| formula | symmetry | system | functional | remark | result | experiment |
|---|---|---|---|---|---|---|
| rhombohedral CuSb3 | R-3m | (10-17) facet | r2SCAN+rVV10 | - | surface energy 0.56 J/m² | - |
| Ni2GeO4 | Fd-3m | temperature: 300, mass of: Ge, mass: 28.1 | Boltzmann equation in r2SCAN+U, with Ge's mass set to 28.1 | - | mean width of the phonons, as a share of their frequency, at 300 K by the Boltzmann equation in r2SCAN+U, with one element's mass changed 0.90 %; share of the lattice thermal conductivity that is tunnelling between modes at 300 K by the Boltzmann equation in r2SCAN+U, with one element's mass changed 1.00 %; share of the heat-carrying phonons' scattering that is by four-phonon collisions at 300 K by the Boltzmann equation in r2SCAN+U, with one element's mass changed 3.0 %; free path beyond which half of the heat is carried at 300 K by the Boltzmann equation in r2SCAN+U, with one element's mass changed 187.3 nm | - |
| trigonal RbTl3(TeO3)2 | P321 | - | HSE06 hybrid DFT | - | net magnetic moment 0.00 μB per atom | - |
| tetragonal MgInAlS4 | P4_122 | temperature: 300 | Boltzmann equation in r2SCAN+rVV10 | - | mean lattice thermal conductivity at 300 K by the Boltzmann equation in r2SCAN 6.37 W/(m K); lattice thermal conductivity in its worst direction at 300 K by the Boltzmann equation in r2SCAN 6.27 W/(m K); ratio of the best direction's lattice thermal conductivity to the worst's at 300 K by the Boltzmann equation in r2SCAN 1.05; mean width of the phonons, as a share of their frequency, in r2SCAN with dispersion forces at 300 K 1.6 %; share of the lattice thermal conductivity that is tunnelling between modes in r2SCAN with dispersion forces at 300 K 6.04 % | - |
| tetragonal Ta2Ru5SiB2 | P4/mbm | - | r2SCAN meta-GGA | - | density 12.21 g/cm³; energy above competing phases -113 meV/atom; cohesive energy 7.13 eV/atom; states at Fermi level 0.29 per eV per atom | - |
| cubic ScRhGa3 | Pm-3m | - | r2SCAN meta-GGA | - | net magnetic moment 0.00 μB per atom | - |
| monoclinic Mg2Cd2TeSe3 | C2 | - | r2SCAN+rVV10 | - | largest acousto-optic figure of merit for longitudinal sound 3.08 10⁻¹⁵ s³/kg; largest Brillouin figure n⁷p²/ρv 18.3 10⁻⁹ m² s/kg; change of the mean refractive index with pressure -0.90 10⁻³ per GPa; largest stress-optic coefficient 29.39 per TPa | - |
| orthorhombic Hf3Mn2Ga6 | Pmmn | (102) facet | r2SCAN meta-GGA | - | surface energy 1.60 J/m² | - |
| Ag5In2Cl12 | C2/m | - | HSEsol | - | formation energy -0.81 eV per atom | - |
| trigonal Nb4W2Mo3 | P-3m1 | - | r2SCAN, with independent particles | - | film's extinction coefficient k at 193 nm 3.18; film's refractive index n at 193 nm 1.01; thickness for an optical density of 3 at 193 nm 34 nm | - |
| hexagonal YTa7O19 (yttrium heptatantalate) | P-6c2 | - | DD-RSH-CAM with spin-orbit coupling | - | calculated excess of the least direct gap over the band gap by DD-RSH-CAM 0.08 eV | - |
| MgZn3Se4 | I-42m | - | HSE06 hybrid DFT | - | calculated least direct gap 2.62 eV; density 4.65 g/cm³; energy above competing phases 10 meV/atom | - |
| alpha-lithium aluminate | - | - | r2SCANh, of the electrons alone, at long wavelengths | - | birefringence 0.047; refractive index 1.691 | LiAlO2 (phase not stated): refractive index 1.606 (at 589 nm, along c) |
| chalcopyrite CuBSe2 | - | - | r2SCAN meta-GGA | - | lattice thermal conductivity in its best direction at 300 K by the Boltzmann equation in r2SCAN 7.93 W/(m K) | - |
| orthorhombic PbTi2O6 | Pbcn | - | HSE06 hybrid DFT | without LO-TO splitting | highest zone-center phonon frequency 843 cm⁻¹ | - |
| cubic Ti2N (dititanium nitride) | Fd-3m | - | r2SCAN meta-GGA | - | volume 12.3 Å³ per atom | Ti2N (I41/amd): volume 12.58 Å³/atom (diffraction) |
| Bi2Si3O9 | P63/m | - | r2SCAN meta-GGA | - | density 5.56 g/cm³; energy above competing phases 3 meV/atom; cohesive energy 5.60 eV/atom | - |
| cubic MnAl12 | Im-3 | - | r2SCAN, with independent particles | - | film's extinction coefficient k at 193 nm 2.42; film's refractive index n at 193 nm 0.39 | - |
| Rb2LiAlF6 | Fm-3m | - | DD-RSH-CAM with spin-orbit coupling | - | calculated excess of the least direct gap over the band gap by DD-RSH-CAM 0.00 eV | - |
| Ba2S3 | P21/c | - | a fit to the RPA's screening (on r2SCAN's bands) | - | inverse range of the screening 1.21 Å⁻¹ | - |
| tetragonal TaZnGa2 | P4/mmm | spin-orbit: if heavy | the Boltzmann equation for a metal (r2SCAN, scaled by Ziman's formula, with PBEsol's spin-orbit correction) | - | phonon-limited resistivity at 77 K by Ziman's formula in r2SCAN, with any correction for spin-orbit coupling 5.19 μΩ cm | - |
| trigonal Li3YBi2 | P-3m1 | - | r2SCAN meta-GGA | - | formation energy -0.81 eV per atom | - |
| Os2Ge3 | P-4c2 | - | DD-RSH-CAM with spin-orbit coupling | - | calculated excess of the least direct gap over the band gap by DD-RSH-CAM 0.00 eV | - |
| LaHfSbO6 | P312 | - | HSE06 hybrid DFT | - | lattice thermal conductivity in HSE06 at 300 K in the best direction 7.03 W/(m K) | - |